First-principles data

We ran r2SCAN+rVV10 on GeBr4 (space group P-1) (no spin) and found that its density is 3.88 g/cm3 and its E_coh is 2.66 eV/atom.
When Mn3RhN (space group Amm2) is calculated with r2SCAN meta-GGA, the highest magnetic moment on any atom is 3.91 μ_B, the magnetization is 0.00 T and the modulus of the electron spin polarization P(EF) is 0.00 %.
We ran r2SCAN+U+rVV10 on orthorhombic F8 Mo1 V1 (space group Amm2) and found that its total magnetic moment per atom is 0.00 μB/atom.
We ran r2SCAN+U on orthorhombic F4 Fe1 V1 (space group Cmmm) and found that its E_f is -2.76 eV/atom.
When NiCoMnMo4B7N7S8Cl6 (space group P-3) is calculated with r2SCAN+rVV10 (remark: the magnetic order is undecided), the total magnetic moment per atom is 0.00 μB/atom.
We ran r2SCAN meta-GGA on orthorhombic Ca1 O5 Sr1 W1 (space group P2_12_12_1) and found that its atomic volume is 14.3 Å^3/atom.
We ran r2SCAN meta-GGA on AlBO3 (space group Pbcn) and found that its atomic volume is 8.1 Å^3/atom. Measurements on AlBO3 (R-3c) find a volume of 7.91 Å³/atom (diffraction).
When the (110) surface of Zr7Mn2Ru2AlO2 (space group Imm2) is calculated with r2SCAN meta-GGA, the specific surface energy is 2.04 J/m².